Calculated properties

formula  space group  system  theory  result  measured
barium zirconium fluoride (BaZrF$_6$)  Fm$\bar{3}$m  (110) plane strained biaxially by -1.5%  DFT-HSE06  density 2.953 g/cm³; mean distance to the nearest neighbour 2.075 Å; shortest distance from Ba to its first shell of neighbours 2.534 Å; longest distance from Ba to its first shell of neighbours 2.595 Å; strain normal to the (110) plane 1.512 %  -
SnSeO  P3$_1$  -  DFT-r2SCAN  density 4.666 g/cm³; mean distance to the nearest neighbour 2.147 Å; lattice constant a 6.170 Å; lattice constant c 6.919 Å; mean distance from the Sn site to its 2 nearest neighbours 1.969 Å  -
Fe5Ga  P4/mmm  -  DFT-r2SCAN  density 7.997 g/cm³; mean distance to the nearest neighbour 2.490 Å; lattice constant a 2.977 Å; lattice constant c 8.177 Å; mean distance from the Ga site to its 8 nearest neighbours 2.534 Å  -
WSn2PtS8  P2/m  -  r²SCAN+rVV10  density 5.754 g/cm³; mean distance to the nearest neighbour 2.478 Å; lattice constant a 6.264 Å; lattice constant b 3.545 Å; lattice constant c 11.34 Å; β of the conventional cell 90.54 °  -
intermetallic PtPd$_3$Fe$_4$  I4/mmm  -  DFT-PBEsol  density 11.58 g/cm³; mean distance to the nearest neighbour 2.643 Å; lattice constant a 3.777 Å; lattice constant c 14.83 Å; mean distance from the Fe site to its 12 nearest neighbours 2.655 Å  -
intermetallic LiMgCoPb  F$\bar{4}$3m  -  DFT-PBEsol  density 7.805 g/cm³; mean distance to the nearest neighbour 2.739 Å; lattice constant a 6.325 Å; mean distance from the Co site to its 8 nearest neighbours 2.739 Å  -
NbZr2Se3Te2S  Cm  -  r²SCAN+D3(BJ)  density 5.679 g/cm³; mean distance to the nearest neighbour 2.645 Å; lattice constant a 14.23 Å; lattice constant b 3.722 Å; lattice constant c 9.358 Å; β of the conventional cell 109.3 °  -
manganese zinc germanide (Mn$_6$ZnGe)  P$\bar{6}$m2  -  DFT-r2SCAN  density 6.642 g/cm³; mean distance to the nearest neighbour 2.723 Å; lattice constant a 5.504 Å; lattice constant c 4.456 Å; mean distance from the Zn site to its 12 nearest neighbours 2.741 Å  -
Li  Fm-3m  -  DFT-PBEsol  density 0.575 g/cm³; mean distance to the nearest neighbour 3.049 Å; lattice constant a 4.312 Å; shortest distance from Li to another atom 3.049 Å  density 0.5445 g/cm³ (ccp, 78 K), a = 4.379 Å (β, fcc, low-temperature form)
HfTi3C4  Pmmm  -  DFT-r2SCAN  density 6.777 g/cm³; mean distance to the nearest neighbour 2.156 Å; lattice constant a 3.182 Å; lattice constant b 4.837 Å; lattice constant c 5.891 Å; mean distance from the C site to its 12 nearest neighbours 2.628 Å  -
La4Co4AlGa  C2  -  DFT-PBEsol  density 7.610 g/cm³; mean distance to the nearest neighbour 2.636 Å; lattice constant a 9.434 Å; lattice constant b 5.595 Å; lattice constant c 7.592 Å; β of the conventional cell 104.7 °  -
SrZnYTaO$_6$  F$\bar{4}$3m  -  DFT-HSE06  density 6.901 g/cm³; mean distance to the nearest neighbour 2.128 Å; lattice constant a 7.934 Å; mean distance from the Zn site to its 6 nearest neighbours 2.017 Å  -
intermetallic ScNi$_2$  Fd$\bar{3}$m  -  DFT-PBEsol  density 6.824 g/cm³; mean distance to the nearest neighbour 2.547 Å; lattice constant a 6.812 Å; mean distance from the Sc site to its 16 nearest neighbours 2.855 Å  a = 6.926 Å (C15 Cu2Mg type)
sodium tin arsenide (NaSnAs)  P6$_3$mc  -  DFT-r2SCAN  density 4.394 g/cm³; mean distance to the nearest neighbour 2.813 Å; lattice constant a 4.031 Å; lattice constant c 11.63 Å; mean distance from the As site to its 3 nearest neighbours 2.701 Å  a = 4.015, c = 11.766 Å (single crystal, 300 K, single-crystal X-ray diffraction)
CuCr4AlSe8  F-43m  -2% uniaxial strain along [110]  DFT-PBEsol  density 5.585 g/cm³; mean distance to the nearest neighbour 2.415 Å; shortest distance from Al to its first shell of neighbours 2.402 Å; longest distance from Al to its first shell of neighbours 2.413 Å; mean transverse strain 0.642 %  -
vanadium tungsten nitride (VW$_3$N$_5$)  Cm  -  DFT-r2SCAN  density 11.89 g/cm³; mean distance to the nearest neighbour 2.028 Å; lattice constant a 9.483 Å; lattice constant b 4.062 Å; lattice constant c 6.518 Å; β of the conventional cell 131.6 °  -